crystal & space group & case & method & remark & result & lab value \\
\hline
GdCuSb2 & P4/nmm, #129 & -1% isotropic strain within the (100) plane & DFT (PBE) & - & calculated energy band gap 0.0 eV & - \\
Ta2WMoSe8 & P3m1, #156 & +0.75% uniaxial deformation along [11-20] & PBE+D3(BJ) & - & unit-cell parameter a 3.352 Å; c 25.33 Å; D_calc 8.539 g cm⁻³; mean nearest-neighbour (NN) spacing 2.560 Å; shortest Mo–neighbor distance in the first coordination shell 2.538 Å; longest center-to-vertex distance in the Mo coordination polyhedron 2.545 Å & - \\
pyrite-type palladium diselenide & - & at 3 GPa & r2SCAN meta-GGA & - & calculated energy band gap 0.0 eV & PdSe2 (distorted pyrite-type orthorhombic, Pbca) at ambient pressure: band gap = 0.4 eV \\
demicheleite-(Cl) (BiSCl) & Pnma & +4.5% uniaxial strain along [001], other dimensions held & optB88-vdW & - & strain energy per atom 3.699 meV atom⁻¹; uniaxial stress (tension positive) 0.878 GPa & - \\
RbAgIn2Br8 & P-1, #2 & at 4 GPa & r2SCAN meta-GGA & - & cell volume per atom 28 Å3/atom & - \\
Au2Pd2SnSb & Pmm2, #25 & - & r2SCAN meta-GGA & - & cell volume per atom 21 Å3/atom & - \\
Hf2TaNi2Si3 & Cm, #8 & -1.6% isotropic strain within the (001) plane & DFT (PBE) & - & calculated energy band gap 0.0 eV & - \\
marcasite-type ruthenium diarsenide & Pnnm, #58 & uniaxial ε_[010] = +1.5%, ε_⊥ = 0 & GW (G0W0@PBE) & doubtful: the k-points may have missed a band edge, or a crossing of bands & calculated energy band gap 0.8 eV & unstrained RuAs2 (Pnnm): band gap = 0.69 eV (powder, temperature-dependent resistivity) \\
Ga2SeTe2 & R-3m, #166 & - & rev-vdW-DF2 & - & stiffness matrix element C33 45.44 GPa; stiffness matrix element C44 8.33 GPa; ν_VRH 0.366; polycrystalline longitudinal sound velocity 3.050 km/s; transverse elastic wave velocity in the polycrystal 1.402 km/s; Debye temperature from elastic constants 159.1 K & - \\
boron nitride (BN) & P6_3/mmc, #194 & starting from the NiAs-type structure & GW (G0W0@LDA) & - & calculated energy band gap 2.2 eV & BN (phase not stated): band gap = 5.9 eV (298 K) \\
Hf2Nb2CrN5 & R3m, #160 & -1.5% isotropic strain within the (0001) plane & DFT (PBEsol) & - & magnetic moment per atom 0.2 μB per atom & - \\
WVO4 & Pmn2_1, #31 & - & DFT (PBE) & - & electronic DOS in a window of about ±0.4 eV centered on the Fermi energy 0.440 states/eV per atom; spin polarization near E_F 37.20 %; maximum spin magnetic moment on a single atom 1.540 μB & - \\
SnC3 & Imm2, #44 & - & PET-MAD-S 1.6 (machine-learned potential) & - & cell volume per atom 10 Å3/atom & - \\
B1 strontium selenide & - & at 8 GPa & GW (G0W0@PBE) & - & calculated minimum direct band gap 3.809 eV & SrSe (NaCl type, Fm-3m) at ambient pressure: smallest direct gap = 4.47 eV (single crystal, 2 K, direct gap at X point) \\
PbSrTi2O6 & Fm-3m, #225 & same cell size and shape as BaSrTi2O6 & DFT-LDA & - & polycrystalline shear modulus in the Voigt-Reuss-Hill approximation 106.0 GPa; VRH Young's modulus 266.1 GPa; stiffness matrix element C11 321.6 GPa; stiffness matrix element C12 110.9 GPa; stiffness matrix element C44 106.5 GPa & - \\
B2NAs & P-6m2, #187 & - & mBJ & - & effective mass of electrons 0.15 m_0 & - \\
indium(I) iodide (InI) & Pm-3m, #221 & - & DFT (PBE) & - & hole effective mass m_h* harmonically averaged over directions 0.264 m_0; polycrystalline shear modulus in the Voigt-Reuss-Hill approximation 6.13 GPa; VRH Young's modulus 16.47 GPa; stiffness matrix element C11 30.83 GPa; stiffness matrix element C12 11.08 GPa & - \\
TaW3Mo2N6 & P3m1, #156 & - & WC & - & electronic DOS in a window of about ±0.4 eV centered on the Fermi energy 0.504 states/eV per atom & - \\
L12 NbIr3 & - & - & vdW-DF-cx & - & B_0 351 GPa & - \\
W2SSe3 & P-3m1, #164 & - & r2SCAN+D3(BJ) & - & E_f -0.7 eV/atom & - \\
LaIr3Si2 & P6/mmm, #191 & - & PET-OMat-S (machine-learned potential) & - & cell volume per atom 17 Å3/atom & - \\
defect chalcopyrite CdAl2S4 & I-4 & -1.2% biaxial strain in the (110) plane & r2SCAN meta-GGA & - & c 10.03 Å; D_calc 3.128 g cm⁻³; mean nearest-neighbour (NN) spacing 2.291 Å; shortest Al–neighbor distance in the first coordination shell 2.249 Å; longest center-to-vertex distance in the Al coordination polyhedron 2.258 Å; strain component in the direction normal to (110) 0.866 % & unstrained CdAl2S4 (defect chalcopyrite, I-4): a = 5.564, c = 10.32 Å (298 K); unstrained CdAl2S4 (thiogallate, I-4): density = 3.06 g/cm³ \\
HfZrTi2Si4 & Pm & +1% biaxial strain in the (001) plane, other dimensions held & DFT (PBEsol) & - & calculated energy band gap 0.0 eV & - \\
NbW2ReS8 & Pmm2 & +1.6% uniaxial strain along [001] & GFN1-xTB (tight binding) & doubtful: it relaxed to a cell whose proportions differ from the given one's by over 8% & cell volume per atom 17 Å3/atom & - \\